DFT results

Y2RuIn3(10-10) surface (P6_3/mmc), 15.0 Å thick film | PBEsol | surface energy: 1.12 J/m²
NaTiIrSn (F-43m) | PBEsol | median energy of the optical transitions: 2.643 eV
Mg2Si (Fm-3m) | DD-RSH-CAM | calculated widest gap near the Fermi level: 0.529 eV | calculated gap between filled and empty levels: 0.529 eV; vs experiment: band gap = 0.77 eV (antifluorite, 0 K, indirect)
Y5Ir2Pb (Fmmm), neutral missing iridium atom (site 2 of 2), 32-atom supercell, referenced to the pure elements | r2SCAN+SOC (remark: doubtful: it includes the strain energy of another functional's geometry) | formation energy: 2.40 eV
AgPd2AuO4 (P2/m), neutral O vacancy (4-fold site), 24-atom cell | PBEsol | density of states within about 0.4 eV of the Fermi level: 0.385 states/eV per atom
ordered TaW0.5Mo0.5P2 (P-6m2) | SevenNet-0 (machine-learned potential) | formation energy: -0.71 eV per atom
La2PtSi2 (C2/m), neutral Si vacancy (9-fold site), 30-atom cell | HSE06 | density of states within about 0.4 eV of the Fermi level: 0.512 states/eV per atom
Zr2PbO2 (I4/mmm), hafnium-for-zirconium substitution, doped with 25% hafnium | optB86b-vdW | density of states within about 0.4 eV of the Fermi level: 0.451 states/eV per atom
Co8Sn(101) surface (I4/mmm), 9.7 Å thick film | HSE06 | calculated band gap: 0.00 eV
Bi4Sb2SeTe8 (Cm) | HSE06+D3(BJ) | calculated band gap: 0.78 eV
SrTe (P63/mmc), (10-10) surface, 4.0 Å film | HISS+SOC | electron affinity: 2.46 eV; vs experiment: SrTe (Fm-3m): electron affinity = 2.4 eV (temperature dependence of conductivity and thermionic emission)
Pd2Si(111) surface (Fm-3m), 13.1 Å thick film | HISS | calculated band gap: 0.00 eV; vs experiment: bulk Pd2Si (P-62m): band gap = 0 eV (a metal, no gap)
BaRh3Ge2 (P6/mmm), lanthanum-for-barium substitution, on 1 of 6 sublattice sites | TPSS | density of states within about 0.4 eV of the Fermi level: 0.349 states/eV per atom
Rh3Co (P6_3/mmc), neutral rhodium-on-cobalt antisite defect, 24-atom supercell, Co-rich conditions | r²SCAN | formation energy: 0.32 eV
Cd4Hg2SeSTe4 (C222) | HSE06 (remark: doubtful: it includes the strain energy of another functional's geometry) | energy of mixing from Cd2HgSTe2 and Cd2HgSeTe2 in the I-4m2 structure: -0.287 meV/atom
Ti2TaIr(110) surface (P4/mmm), 8.7 Å thick film | v2-sregTM | density of states within about 0.2 eV of the Fermi level: 0.910 states/eV per atom
ordered W0.75Mo0.25S0.5SeTe0.5 (P3m1), phosphorus-for-selenium substitution (site 3 of 4), on 1 of 12 sublattice sites | LDA (remark: doubtful: it includes the strain energy of another functional's geometry) | substitution energy: 0.95 eV
CsRb2Ag3BiSb (R3m) | PBEsol | electron effective mass: 0.27 electron masses
Pd5ZnP (P4/mmm), neutral palladium interstitial, 28-atom supercell, referenced to the pure elements | rev-vdW-DF2 (remark: doubtful: it includes the strain energy of another functional's geometry) | formation energy: 2.05 eV
Sr3Bi2 (R-3c), neutral interstitial hydrogen atom, 30 atoms per supercell | LDA | calculated widest gap near the Fermi level: 0.389 eV | calculated gap between filled and empty levels: 0.060 eV
ordered Ba0.5Sr3.5PdAu3 (Fmm2) | MACE-MPA-0 (machine-learned potential) | volume: 30.3 Å³ per atom
LiH3NI (P2_1) | r2SCAN+D3(BJ) | lattice constant a: 4.515 Å | lattice constant b: 5.907 Å | lattice constant c: 7.438 Å
Ag2HgGeTeS3 (P1) | LDA (remark: doubtful: it includes the strain energy of another functional's geometry) | energy of mixing from Ag2HgGeTe4 and Ag2HgGeS4 in the I-4 structure: 18.98 meV/atom
Sc8P3S4O (R-3m), arsenic-for-phosphorus substitution, on 1 of 6 sublattice sites | HSE06 | substitution energy: 0.57 eV